Simulation summary

formula & space group & case & experiment & theory & remark & volume [A^3/atom] \\
\hline
Heusler Co₂MnSn & - & -1.5% (001) biaxial strain & unstrained Co2MnSn (Fm-3m): volume 13.57 Å³/atom (diffraction) & PET-OMat-S (machine-learned potential) & - & 13.2 \\
MgSiPAs & I212121 & - & - & AM05 & - & 22.4 \\
hexagonal C40 Si₂Ti & - & - & Si2Ti (Fddd): volume 14.14 Å³/atom (diffraction) & rSCAN & - & 14.0 \\
Bi₂CaO₄ & C2/m & - & - & HSE06+D3(BJ) & - & 16.2 \\
LiAgMgSiSe3Te & P1 & - & - & DFT-PBEsol & - & 25.1 \\
HT-CoLiO₂ & - & - & volume 8.06 Å³/atom (diffraction) & DFT-r2SCAN & - & 7.9 \\
ClCsF₆ & R3̄ & - & - & DFT-HSE06 & - & 18.3 \\
TiRh2Sn & Fmmm & - & - & DFT-r2SCAN & - & 15.5 \\
GaN & - & - & volume 11.52 Å³/atom (diffraction) & DFT-r2SCAN & - & 11.4 \\
Ag₃Pt & Pm3̄m & uniaxial strain ε = +1% along [111] & - & EAM (force field) & - & 16.0 \\
Cd₅Ni₄Pd₂Zn & I4/mmm & - & - & DFT-HSE06 & - & 15.1 \\
AlGaP₂ & R3m & at a pressure of 3 GPa & - & GFN1-xTB (tight binding) & - & 21.0 \\
TiPtNi2 & P4/mmm & - & - & PET-OMat-S (machine-learned potential) & - & 13.0 \\
Al₉NbTiW & Fmm2 & - & - & DFT-PBEsol & - & 15.3 \\
CdLa2 & Cmcm & - & - & PET-MAD-S 1.6 (machine-learned potential) & doubtful: it relaxed to a cell whose proportions differ from the given one's by over 8% & 31.5 \\
AsNa₃ & Pm3̄m & - & AsNa3 (P63/mmc): volume 25.17 Å³/atom (diffraction) & PET-OMAD-S (machine-learned potential) & - & 44.0 \\
CdTe₄Zn₃ & P3m1 & - & - & DFT-r2SCAN & - & 30.2 \\
Ga₄HgP₄Te & R3m & -1.2% (0001) biaxial strain & - & PET-OMat-S (machine-learned potential) & - & 22.9 \\
rhombohedral perovskite CrLaO₃ & - & - & volume 11.79 Å³/atom (diffraction) & WC & not the ground state & 11.6 \\
Th3S3H3IBr2 & Cm & - & - & r2SCAN+D3(BJ) & - & 24.0 \\
MoO₆Zn₃ & R3̄ & - & - & PET-OMat-S (machine-learned potential) & - & 11.5 \\
ZrSnSSe3 & P3m1 & - & - & r2SCAN+D3(BJ)-ATM & - & 25.5 \\
famatinite Cu3SbS4 & I-42m & +1% uniaxial strain along [100] & unstrained Cu3SbS4 (I-42m): volume 19.55 Å³/atom (diffraction) & DFT-r2SCAN & - & 19.4 \\
Rb3Cd2Cl7 & I4/mmm & - & - & vdW-DF2 & - & 32.0 \\